compound	space group	method	remark	calculated band gap [eV]	measured
BaNb2O6	R3m	TASK	-	3.11	BaNb2O6 (C2221): band gap = 3.84 eV (powder, diffuse reflectance)
Tl₂Ni₂(SO₄)₃ langbeinite	-	r2SCAN+U	-	4.09	-
S1 Te5	C2	hybrid DFT (HSE06)	-	1.38	-
F1 H1	Cmc2₁	hybrid DFT (HSE06)	-	10.49	-
I1 Sb1 Te1	C2/m	DD-r2SCANH with spin-orbit coupling	-	1.18	I1 Sb1 Te1 (phase not stated): optical gap = 1.28 eV (in the basal plane, E perpendicular to c)
Al1 Ge1 Sb1 Sn1	R3m	r2SCAN+rVV10	-	0.48	-
Ba3SrO4	I4/mmm	hybrid DFT (HSE06)	-	3.49	-
Gd3 N12 P3 W2	Ia3̄d	hybrid DFT (HSE06)	-	1.19	-
Ba2 Ir1 Mg1 O6	Fm3̄m	hybrid DFT (HSE06)	-	1.64	-
Cs1 H2 I2 Rb3 Se2	R3̄m	hybrid DFT (HSE06)	-	4.08	-
Cl1 H2 O2 Tm1	Pnma	hybrid DFT (HSE06)	4f levels left out	6.31	-
B4 Cs5 O12 Sc2 Tl1	P1̄	DD-r2SCANH with spin-orbit coupling	-	5.94	-
Ba1 Li2 O8 W2	C2/c	hybrid DFT (HSE06)	-	6.60	-
Al1 Sb1	P4₂/mnm	hybrid DFT (HSE06)	-	1.35	Al1 Sb1 (F-43m): band gap = 1.65 eV (300 K)
Cd4 S3 Se1	I4̄2m	hybrid DFT (HSE06)	-	1.93	-
Cu2 Lu1 S4 Sc1	P3m1	hybrid DFT (HSE06)	-	2.06	-
Pd6 S8 Te1	Fm3̄m	r2SCAN+rVV10	-	0.00	-
O12 Sm1 Ta3 Y2	C2/c	hybrid DFT (HSE06)	4f levels left out	5.73	-
In5 Sb5 Sn24	F4̄3m	hybrid DFT (HSE06)	-	0.43	-
Ac1 Al2 Cd1 Mg1	I4̄m2	DFT (r2SCAN)	-	0.00	-
Sc3Se2S2	C2/m	DFT (r2SCAN)	-	0.00	-
RbZnCl3	Cmcm	DFT (r2SCAN)	-	4.82	-
Cu2 O8 Pd3	C2/m	r2SCAN+U	-	0.58	-
As1 Sc1 Te1	Pnma	hybrid DFT (HSE06)	-	0.51	-
Be2 C9 Si8	P4̄m2	DFT (r2SCAN)	-	1.07	-
Tc1 Ti1 W2	F4̄3m	DFT (r2SCAN)	-	0.00	-
SnGeAs2	R3m	TASK	-	0.09	-
Mo1 Se4 W1	P6̄m2	r2SCAN+rVV10	-	1.02	Mo0.5W0.5Se2 (monolayer, P63/mmc): optical gap = 1.57 eV (monolayer, 300 K, photoluminescence)
Li3InP2	Cmce	hybrid DFT (HSE06)	-	1.92	Li3InP2 (I41/acd): band gap = 1.99 eV (powder, UV-Vis reflectance)
Bi1 Na1 O2	C2/c	r2SCAN+rVV10	-	1.40	-
HgSi18C18	P3m1	DFT (r2SCAN)	-	0.00	-
zinc-blende TlP	-	HSE06+D3	-	0.00	-